| Compound | Symmetry | System | Functional | Remark | Result | measured |
|---|---|---|---|---|---|---|
| polar o-HfO2 co-doped with cation-site Gd (6.25%) and anion-site F (3.12%) | - | fully relaxed Hf30Gd2O62F2 supercell, one special quasi-random structure | LDA | not checked against measurements | unit-cell edge length a 5.203 Å; unit-cell parameter b 5.005 Å; unit-cell edge c 5.028 Å | - |
| h-BN-like GaN constrained to flat layers with 25% cation-site Sc forming continuous columns along [0001] | - | Ga36Sc12N48 cell at its equilibrium lattice parameters | r2SCAN | - | unit-cell edge length a 3.420 Å; unit-cell edge c 4.583 Å | - |
| (Zn, Ti)-codoped w-GaN with Zn on 8.33% and Ti on 8.33% of cation sites | - | film orientation (0001), +2% biaxial strain, Ga40Zn4Ti4N48 simulation cell, one quasi-random structure | LDA | not checked against measurements | unit-cell edge length a 3.233 Å; unit-cell edge c 5.074 Å | - |
| Y,Ti-codoped polar orthorhombic (Pca2_1) HfO2 with Y on 12.5% and Ti on 6.25% of the cation sites and compensating vacancies on 3.12% of the O sites | - | fully relaxed Hf26Y4Ti2O62 supercell, one special quasi-random structure | LDA | not checked against measurements; the polar phase is strongly distorted | unit-cell edge length a 5.148 Å; unit-cell parameter b 5.026 Å; unit-cell edge c 5.033 Å | - |
| TiO2:Al (rutile, 2 Al_Ti + 1 V_O in 8 f.u.) | - | epitaxial (101) film at 50% of the coherent strain on MoO2, lowest in energy of the configurations tested, P1, referred to ideal rutile axes | LDA | not checked against measurements | unit-cell edge length a 4.529 Å; b lattice parameter 4.660 Å; cell parameter along the c axis 2.907 Å; volume per formula unit 30.64 Å^3; maximum lattice angle deviation from 90° 1.9 degrees | - |
| zinc blende GaN with Er on 8.33% of the cation sites | - | stress-free, one quasi-random Ga44Er4N48 cell | r2SCAN | not checked against measurements | unit-cell edge length a 4.557 Å | - |
| TiO2:Al (rutile, 2 Al_Ti + 1 V_O in 16 f.u.) | - | energetically preferred among sampled configurations, (001) thin film coherent with RuO2, Cm structure, axes a ≤ b of the rutile parent cell | PBEsol | not checked against measurements; the rutile cell can't hold a distortion that may lower it | unit-cell edge length a 4.466 Å; b lattice parameter 4.466 Å; cell parameter along the c axis 2.983 Å; volume per formula unit 29.74 Å^3; maximum lattice angle deviation from 90° 1.1 degrees | - |
| rock salt AlN with Zn on 8.33% of the cation sites and Si on 8.33% of the cation sites | - | stress-free, one quasi-random Al40Zn4Si4N48 cell | r2SCAN+rVV10 | not checked against measurements | unit-cell edge length a 4.045 Å | - |
| AlN (wurtzite), Sc content 33.3% of cation sites | - | film orientation (0001), -2% biaxial strain, Al32Sc16N48 simulation cell, one quasi-random structure | PBEsol | not checked against measurements | unit-cell edge length a 3.203 Å; unit-cell edge c 5.105 Å | - |
| GaN (wurtzite), Lu content 16.7% of cation sites | - | film orientation (0001), 0% biaxial strain, Ga40Lu8N48 simulation cell, one quasi-random structure | LDA | not checked against measurements | unit-cell edge length a 3.238 Å; unit-cell edge c 5.190 Å | - |
| cubic zinc-blende GaN with 16.7% of the cations substituted by Zn and 8.33% by Ta | - | fully relaxed Ga36Zn8Ta4N48 supercell, one special quasi-random structure | PBEsol | not checked against measurements | unit-cell edge length a 4.543 Å | - |
| wurtzite Al0.67Sc0.33N with Mg on 4.17% of the cation sites and O on 4.17% of the anion sites | - | stress-free, one quasi-random Al30Sc16Mg2N46O2 cell | r2SCAN+rVV10 | not checked against measurements | unit-cell edge length a 3.279 Å; unit-cell edge c 4.960 Å | - |
| perovskite SrTiO3 with 3 Ba for Sr in 4 formula units | - | lowest arrangement found, (001) film at +3% biaxial strain, space group Pmm2, pseudocubic axes a ≤ b | r2SCAN+rVV10 | not checked against measurements; for one orientation of the dopants | unit-cell edge length a 4.097 Å; b lattice parameter 4.097 Å; cell parameter along the c axis 3.879 Å; volume per formula unit 65.12 Å^3; mean octahedron–anion–octahedron bond angle 170.0 degrees | - |
| CaNiN | P42/mmc | - | PBEsol | - | lattice parameter along the a axis 3.5107 Å; unit-cell edge length c 6.9679 Å | a = 3.581, c = 7.01 Å |
| zinc-blende phase of Al0.75Sc0.25N in which beryllium substitution for 6.25% of the cations is compensated by vacancies on 2.08% of the nitrogen sublattice | - | fully relaxed Al33Sc12Be3N47 supercell, one special quasi-random structure | LDA | not checked against measurements | unit-cell edge length a 4.431 Å | - |
| ZrCo3B2 | P6/mmm | - | r2SCAN | the lattice has imaginary phonons at 295 K in one or more functionals | lattice parameter along the a axis 4.828 Å; unit-cell edge length c 3.014 Å | a = 4.863, c = 3.043 Å (diffraction) |
| cubic zinc-blende AlN with 12.5% of the cations substituted by Ca and 12.5% by Ti | - | fully relaxed Al36Ca6Ti6N48 supercell, one special quasi-random structure | LDA | not checked against measurements | unit-cell edge length a 4.465 Å | - |
| (Mg, W)-codoped w-AlN with Mg on 37.5% and W on 12.5% of cation sites | - | fully relaxed Al24Mg18W6N48 supercell, one special quasi-random structure | HSE06 | not checked against measurements | unit-cell edge length a 3.271 Å; unit-cell edge c 5.009 Å | - |
| polar orthorhombic (Pca21) HfO2 with Ce on 12.5% of the cation sites | - | stress-free, one quasi-random Hf28Ce4O64 cell | r2SCAN | - | unit-cell edge length a 5.289 Å; unit-cell parameter b 5.085 Å; unit-cell edge c 5.120 Å | - |
| (Ca, Hf)-codoped w-AlN with Ca on 16.7% and Hf on 16.7% of cation sites | - | film orientation (0001), +3% biaxial strain, Al32Ca8Hf8N48 simulation cell, one quasi-random structure | r2SCAN+rVV10 | not checked against measurements | unit-cell edge length a 3.397 Å; unit-cell edge c 4.970 Å | - |
| Hf-substituted GaN in the rocksalt structure (cation-site occupancy: 12.5% Hf, 4.17% compensating vacancies) | - | fully relaxed Ga40Hf6N48 supercell, one special quasi-random structure | r2SCAN | not checked against measurements | unit-cell edge length a 4.283 Å | - |
| magnesium-doped ZrO2 in the polar Pca2_1 phase, Mg on 3.12% of cation sites with compensating V_O on 1.56% of O sites | - | film orientation (001), -2% biaxial strain, Zr31MgO63 simulation cell, one quasi-random structure | LDA | not checked against measurements | unit-cell edge length a 5.099 Å; unit-cell parameter b 4.914 Å; unit-cell edge c 5.115 Å | - |
| Zn/Hf co-doped rocksalt GaN with 8.33% Zn and 8.33% Hf on the cation sites | - | fully relaxed Ga40Zn4Hf4N48 supercell, one special quasi-random structure | LDA | not checked against measurements | unit-cell edge length a 4.228 Å | - |
| half-Heusler LiInSn | - | - | RPBE | - | lattice parameter along the a axis 6.875 Å | a = 6.676 Å (powder, diffraction) |